Calculated properties

Q: What does DFT (PBEsol) give for wurtzite indium(III) phosphide (No. 186) (-2.4% (101̄0) biaxial strain, out-of-plane dimension fixed)?
A: The E(ε) − E(0) is 15.28 meV per atom and the ⟨σ_∥⟩ (tension positive) is -4.209 GPa.

Task: estimate the DD-PBE0 result for BaSrSn2Se4 (P2/m).
Answer: calculated bandgap 1.5 eV

Q: What does SevenNet-l3i5 (machine-learned potential) give for Pd₃In (No. 221) (under uniaxial strain of +0.8% in the [111] direction)?
A: The V/N is 17 Å^3/atom.

Q: What does BEEF-vdW give for famatinite-type In3GaAs4 (I-42m)?
A: The compression modulus is 48 GPa.

Task: estimate the SevenNet-0 (machine-learned potential) result for HfPt2 (I4/mmm).
Answer: V/N 17 Å^3/atom

Task: estimate the M05-2X result for SrPdCl6 (R-3m) (remark: doubtful: the run may have ended in a false, metastable or unconverged electronic or spin state).
Answer: calculated bandgap 4.3 eV

Q: What does DFT (PBEsol) give for U₂SbN₂ (No. 164)?
A: The lowest optical phonon frequency at Γ (imaginary shown as negative) is 102.7 1/cm.

Task: estimate the DFT (PBEsol) result for Sr2TaNbN2O4 (P4cc) (at 2.5 GPa).
Answer: hole effective mass (harmonic mean over directions) 0.497 m₀

Task: estimate the DFT (LDA) result for C₆H₄N₂O₄ (No. 14).
Answer: V/N 9 Å^3/atom
In the lab, it shows a volume of 10.42 Å³/atom (diffraction).

Q: What does DFT (r2SCAN) give for cadmium(II) oxide (CdO) (No. 131)?
A: The electronic density of states near the Fermi level (within about 0.2 eV) is 0.088 states/eV per atom.

Task: estimate the rev-vdW-DF2 result for Al₂Zr₂Se₃S₃ (No. 6).
Answer: electronic density of states near the Fermi level (within about 0.2 eV) 0.390 states/eV per atom

Q: What does DFT (r2SCAN) give for Co2TaSi2 (I4/mmm) (-1.2% biaxial strain in the (100) plane)?
A: The electronic density of states near the Fermi level (within about 0.2 eV) is 0.417 states/eV per atom, the E(ε) − E(0) is 4.867 meV per atom and the ⟨σ_∥⟩ (tension positive) is -5.179 GPa.

Q: What does DFT (LDA) give for Sc2IrAgAl4 (Amm2) (remark: doubtful: it includes the strain energy of another functional's geometry)?
A: The enthalpy of formation is -0.7 eV atom⁻¹.

Task: estimate the EAM (force field) result for Ni₃CoPt₄ (No. 12).
Answer: VRH shear modulus G 58.76 GPa, Young's modulus (Voigt–Reuss–Hill average) 161.8 GPa, Poisson's ratio (Hill) 0.377, longitudinal sound speed in the polycrystalline material 4.227 km/s, transverse elastic wave velocity in the polycrystal 1.880 km/s and Debye temperature derived from elastic moduli 270.9 K

Task: estimate the DFT (LDA) result for carbon dioxide (CO₂) (No. 60).
Answer: calculated E_g^dir 6.368 eV

Task: estimate the evGW0@r²SCAN result for Pb₅S₂Se₂Te (No. 12) (under uniaxial strain of -1.5% in the [010] direction).
Answer: calculated E_g^dir 0.714 eV

Task: estimate the mBJ result for zincblende magnesium selenide (+1.5% biaxial strain parallel to (001)).
Answer: E_onset (α = 10 μm⁻¹) 5.005 eV, 589 nm reflectivity 12.13 %, refractive index n (λ = 589 nm) 2.069, imaginary refractive index (589 nm) 0.000, refractive index n (λ = 193 nm) 2.844 and imaginary refractive index (193 nm) 1.890
In experiments on unstrained MgSe (rock salt, Fm-3m), the refractive index is 2.44 (at 589 nm).

Task: estimate the hybrid DFT (HSE06) result for Gd3Se2F4 (I4/mmm) (on the lattice of Gd3S2F4).
Answer: net magnetic moment μ 2.4 μB/atom

Task: estimate the DFT (LDA) result for Pb₂H₂Cl₄ (No. 14).
Answer: V/N 23 Å^3/atom

Task: estimate the DFT (r2SCAN) result for Cs₂LiCrH₆ (No. 164) (magnetic ordering: ferromagnetic).
Answer: a-axis length 6.260 Å, c-axis lattice parameter 4.996 Å, crystal density 3.240 g/cc and average nearest-neighbor distance 2.055 Å

Q: What does TM give for Fe₅WSi₄ (No. 123)?
A: The electronic density of states near the Fermi level (within about 0.2 eV) is 0.280 states/eV per atom.

Q: What does DFT (PBEsol) give for InGa₅P₂Sb₄ (No. 156) (+1.5% biaxial strain parallel to (0001))?
A: The E(ε) − E(0) is 4.225 meV per atom and the ⟨σ_∥⟩ (tension positive) is 1.750 GPa.

Q: What does hybrid DFT (HSE06) give for ZnSe (P42/mnm) (+0.75% biaxial strain in the (100) plane)?
A: The V/N is 25 Å^3/atom.
As measured, unstrained ZnSe (F-43m) has a volume of 22.55 Å³/atom (diffraction).

Task: estimate the DFT (r2SCAN) result for HfFeBC (No. 129) (+4.5% biaxial strain parallel to (001)) (remark: not the ground state).
Answer: net magnetic moment μ 0.4 μB/atom

Q: What does DFT (r2SCAN) give for LuWO₄ (No. 88)?
A: The V/N is 12 Å^3/atom.

Task: estimate the HSE03 result for LiY₂Cu₂ (No. 127).
Answer: calculated bandgap 0.0 eV

Q: What does OFR2 give for calcium iridate (CaIrO₃) (No. 182) (+1.5% biaxial strain parallel to (0001))?
A: The V/N is 14 Å^3/atom.
Experimentally, unstrained CaIrO3 (Cmcm) has a volume of 11.34 Å³/atom (298 K, diffraction).

Q: What does r²SCAN+D3(BJ) give for monoclinic tetrathiafulvalene (C₆H₄S₄) (P = 0.5 GPa)?
A: The V/N is 13 Å^3/atom.
When C6H4S4 (P21/c) at ambient pressure is measured, the volume is 14.38 Å³/atom (290 K, diffraction).

Q: What does DFT (PBEsol) give for In₄Si₃GeO₁₄ (No. 166)?
A: The E_onset (α = 10 μm⁻¹) is 3.921 eV, the 589 nm reflectivity is 13.59 %, the refractive index n (λ = 589 nm) is 2.168, the imaginary refractive index (589 nm) is 0.000, the refractive index n (λ = 193 nm) is 2.162 and the imaginary refractive index (193 nm) is 0.683.

Q: What does DFT (LDA) give for Y₂MnZrS₆ (No. 146) (parallel spin configuration)?
A: The maximum local spin moment is 4.201 μB.

Q: What does DFT (PBEsol) give for CuAgAl₂S₂Te₂ (No. 5) (P1 chemical order, 50% hetero-pairs)?
A: The energy measured from that of the P1 ordering with an unlike-pair fraction of 67% is 22.37 meV per atom.

Q: What does hybrid DFT (HSE06) give for defect chalcopyrite manganese gallium selenide (90° spiral magnetic order)?
A: The calculated bandgap is 2.5 eV.
When MnGa2Se4 (defective chalcopyrite, I-4) is measured, the band gap is 2.67 eV (single crystal, 0 K, temperature-dependent optical absorption).